Simulation summary

crystal, symmetry, case, method, remark, result, experimental value
Mn3CdSe2Te2, R3m, pressurized to 1.5 GPa, r²SCAN, not the ground state, maximum local spin moment 4.442 μ_B, -
Co2Se3 (cobalt(III) selenide), R-3, -, GGA-PBEsol, -, maximum local spin moment 0.688 μ_B, -
Cd4FeHf, F-43m, -, GGA-PBEsol, not the ground state; doubtful, maximum local spin moment 2.591 μ_B, -
H4CuO2Cl2, Pmna, -, r²SCAN+SOC, -, maximum local spin moment 0.660 μ_B; max. abs. orbital moment on a single atom 0.062 μ_B, -
Rb2TlTb3S6, C2/m, -, GGA-PBEsol, -, maximum local spin moment 5.861 μ_B, -
MgTaCo2, Fm-3m, on the lattice of MgTaRu2, HSEsol, -, maximum local spin moment 1.658 μ_B, -
Al3CrCd2O8, R-3m, -, PBEsol+SOC, -, maximum local spin moment 2.820 μ_B; max. abs. orbital moment on a single atom 0.025 μ_B, -
VTe, Cmcm, -2% biaxial strain in the (001) plane, HSE12s, -, maximum local spin moment 2.554 μ_B, -
Mg2MnSe3, Imm2, at 1 GPa, MS2, -, maximum local spin moment 4.250 μ_B, -
Ta2NiF12, P-1, -, r²SCANh, -, maximum local spin moment 1.809 μ_B, -
β-manganese pyrovanadate, -, biaxially strained by -2.4% in the (001) plane, r²SCAN+SOC, -, maximum local spin moment 4.451 μ_B; max. abs. orbital moment on a single atom 0.002 μ_B, "unstrained Mn2V2O7 (alpha, triclinic, P-1): ordered moment = 5.19 μB (single crystal, for Mn, 4 K, single-crystal neutron diffraction refinement)"
β-manganese monoboride, -, ↑↑↓↓ spin order, LDA, -, maximum local spin moment 1.149 μ_B, -
C12H20CoN2O12, C2/m, -, rVV10, -, maximum local spin moment 2.618 μ_B, -
CsVSe2, C2/c, spins ferromagnetic, mBEEF, -, maximum local spin moment 2.016 μ_B, -
Ba2UCrO6, Fm-3m, -, M06-SX, doubtful, maximum local spin moment 2.950 μ_B, -
Sr2FeNbO6 (strontium iron niobate), C2/m, -1.2% uniaxial strain parallel to [010], MS-PBEl, not the ground state, maximum local spin moment 0.987 μ_B, -